Computed values

HfMoCo4 (space group F-43m, #216) | LDA | DOS near EF (about ±0.2 eV): 1.649 states/eV per atom
Sr2Mn2OTe2F2 (space group I4/mmm, #139) | r²SCAN (remark: without LO-TO splitting) | highest optical phonon frequency at Γ: 350 cm^-1
ZrMoSe3Te (space group P3m1, #156), +1% biaxial strain in the (0001) plane, other dimensions held | rVV10 | DOS near EF (about ±0.2 eV): 0.424 states/eV per atom | elastic strain energy: 1.821 meV per atom | average in-plane stress (tensile positive): 1.131 GPa
LiMn3S4F2 (space group P-3m1) | rVV10 (remark: without LO-TO splitting) | highest optical phonon frequency at Γ: 347 cm^-1
SrLa2Au (space group P4mm, #99) | r²SCAN (remark: doubtful) | average electron speed at the Fermi level: 2.503 10⁵ m/s
cubic copper nitride, +3% uniaxial strain along [111] | MACE-MPA-0 (machine-learned potential) (remark: without LO-TO splitting) | highest optical phonon frequency at Γ: 598 cm^-1; vs measured: Cu3N (cubic anti-ReO3, Pm-3m): highest zone-centre phonon = 629.1 cm⁻¹ (film, FTIR reflectivity and transmissivity)
CsScS2 (space group R-3m, #166) | SevenNet-l3i5 (machine-learned potential) | formation enthalpy: -1.69 eV per atom
CsAcO2 (space group P63/mmc, #194) | SevenNet-l3i5+D3(BJ) (machine-learned potential) | frequency of the lowest Γ-point optical mode (negative values denote imaginary frequencies): 25.94 cm^-1
BaRhAu2 (space group R-3m, #166) | r2SCAN+SOC | formation enthalpy: -0.41 eV per atom
HfZnNi (space group I4mm) | AM05 | formation enthalpy: -0.29 eV per atom
SiGe (space group P-6m2, #187) | RPA@r2SCAN | E − EZB: 16.11 meV per atom
InSc (space group P4/mmm) | PBEsol | c-axis resistivity–mean free path product: 13.80 10⁻¹⁶ Ω m²
Sc2ZnTiO6 (space group R-3, #148) | HSE06 | bulk elastic modulus: 158 GPa
WTi4C5 (space group I4/m, #87) | MS-PBEl (remark: doubtful: it includes the strain energy of another functional's geometry) | formation enthalpy: -0.76 eV per atom
calcium oxide (CaO) (space group P63/mmc, #194), +0.75% biaxial strain in the (0001) plane | HSE06+BSE | Eb (lowest direct exciton): 0.674 eV | energy of the first bright exciton: 4.549 eV | n at 589 nm including e–h interaction: 2.042; vs measured: unstrained CaO (cubic, Fm-3m): refractive index = 1.83 (at 589 nm, light microscopy)
ScGa2N3 (space group Imm2, #44), on the lattice of ScIn2N3 | PBEsol | static dielectric constant: 16.7
V3Cu4 (space group P6/mmm, #191) | HISS | atomic volume: 12.6 Å³ per atom
GeSi2 (space group P-3m1, #164), +0.5% biaxial strain in the (0001) plane | GFN1-xTB (tight binding) | elastic strain energy: 0.582 meV per atom | average in-plane stress (tensile positive): 0.814 GPa
BaCa3O4 (space group P4/mmm) | SevenNet-l3i5+D3(BJ) (machine-learned potential) | frequency of the lowest Γ-point optical mode (negative values denote imaginary frequencies): -170.3 cm^-1
CeZrPd2Sb2 (space group P-3m1) | PBEsol (remark: not the ground state) | isotropic aggregate VS: 2.150 km s⁻¹ | Debye temperature ΘD from the average sound velocity: 259.4 K
ReWSe2Te2 (space group P3m1) | rVV10 | magnetic moment: 0.12 μ_B/atom
iron monosilicide (FeSi) (space group P6/mmm, #191) | PBEsol | DOS near EF (about ±0.2 eV): 0.708 states/eV per atom | max. atomic spin moment ms: 1.214 μ_B
Rb2AlF6 (space group P-3m1, #164) | PBEsol | DOS near EF (about ±0.2 eV): 1.613 states/eV per atom | modulus of rigidity (Hill average): 11.18 GPa | E_Hill: 29.30 GPa | elastic stiffness constant C11: 48.08 GPa | elastic stiffness constant C12: 20.23 GPa | elastic stiffness constant C13: 16.79 GPa
GaAl3N4 (space group P-4m2, #115) | rSCAN | atomic volume: 10.6 Å³ per atom